At the vdW-DF3-opt1 level, Ga₂ZnMgSr (100) in I-4m2 (6.5 Å thick film) shows a density of states within about 0.2 eV of the Fermi level of 0.647 states/eV per atom.
At the vdW-DF2 level, a neutral vacant palladium site (Va_{Pd}) (site 2 of 2) in AuPd₃Te₈ in C2/m (periodic cell with 36 atoms) shows a density of states within about 0.4 eV of the Fermi level of 0.520 states/eV per atom.
According to DFT-PBEsol, a neutral silicon-on-tin antisite (Si_{Sn}) in SnGe₂Si₇ in Imm2 (periodic cell with 50 atoms) has a computed gap between filled and empty levels of 0.175 eV and a computed widest gap near the Fermi level of 0.220 eV.
According to HLE16, silver-site lead (Pb_{Ag}) in V₂AgNaO₄F₄ in P2/c (1 in every 4 substituted) has a net spin moment of the cell of 0.999 μB and a largest spin moment on one atom of 0.805 μB.
At the SevenNet-0 (machine-learned potential) level, Pt₄Ca₃Si₂ in C2/m shows an energy of formation of -1.0 eV/atom.
According to DFT-PBEsol, calcium-site strontium (Sr_{Ca}) in Al₄IrCaSi₂ in P4/mmm (1 in every 4 substituted) has a substitution energy of -0.2 eV.
At the hybrid DFT (HSE06) level, Sr₃SSe₂ (010) in Immm (6.1 Å thick film) shows a surface energy of 0.4 J/m2.
At the DFT (r2SCAN) level, Ru₈Cr in I4/mmm shows a density of states within about 0.4 eV of the Fermi level of 1.111 states/eV per atom.
At the PBEsol+DMFT level, a neutral vacant cobalt site (Va_{Co}) (9-fold site) in Co₂NbTe₃ in P2₁/m (periodic cell with 24 atoms) shows a largest lasting moment of a d shell in the paramagnet of 0.938 μB and a largest instantaneous moment of a d shell of 1.756 μB.
According to DFT-PBEsol, Al₃CuCo₃Ag in P4mm has a volume of 13 Å³/atom.
At the DFT (LDA) level, a free-standing 2D crystal of Ge₁₈S₁₈AsSe₁₇ (remark: doubtful) shows a work function of 4.0 eV.
At the rVV10 level, HfTaSn2S8 in C2/m shows a density of states within about 0.4 eV of the Fermi level of 0.259 states/eV per atom.
According to DFT-PBEsol, GaAl₅P₅As in P1 has a mean electron mass of 0.31 m_e.
According to HSE12, Ir₃RuSc₄ in I4/mmm has a density of states within about 0.4 eV of the Fermi level of 0.235 states/eV per atom.
At the DFT (r2SCAN) level, the (100) surface of Pd3InSn2 in Cmcm (12.2 Å film) shows a density of states within about 0.2 eV of the Fermi level of 0.458 states/eV per atom.
According to LAK, a sheet of Pb2Bi2S5 in P-3m1 (1 layer) has a computed band gap of 1.5 eV.
According to DFT-PBEsol, a (110) film of CsSnS3 (about 7 Å thick) has a computed smallest direct gap of 2.019 eV.
At the DFT (r2SCAN) level, cubic titanium disulfide shows a volume of 20 Å³/atom. In experiments on TiS2 (C2/m), the volume is 39.12 Å³/atom (diffraction).
At the DFT-PBEsol level, a slab cut parallel to the (010) plane of NiCuMg₂Ge₂ (t_film ≈ 12 Å, surface ∥ parent {001}_tet, In replacing the outermost Mg) shows a mean distance to the nearest neighbour of 2.546 Å, a height between the outermost atoms of 11.17 Å and a distance from a replaced site to the nearest atom of the rest of the film of 2.928 Å.
At the TM level, ruthenium-site iridium (Ir_{Ru}) in RuCaBN in P4/nmm (12.5% Ir substitution) shows a density of states within about 0.4 eV of the Fermi level of 0.489 states/eV per atom.
According to DFT (r2SCAN), TlLiCs₂Cl₆ in Fm-3m has a lattice constant a of 10.43 Å.
According to PET-OMat-S (machine-learned potential), the (010) surface of FeSb2 in Pnnm (12.9 Å film) has a surface energy of 0.9 J/m2.
At the rMS-RPBEl level, aluminum-site germanium (Ge_{Al}) in AlInCu₂O₄ in Imm2 (1 in every 4 substituted) (remark: doubtful: it includes the strain energy of another functional's geometry) shows a substitution energy of 4.7 eV.
At the DFT-PBEsol level, AuAgCs₈Br₆ in Immm shows a volume of 47 Å³/atom.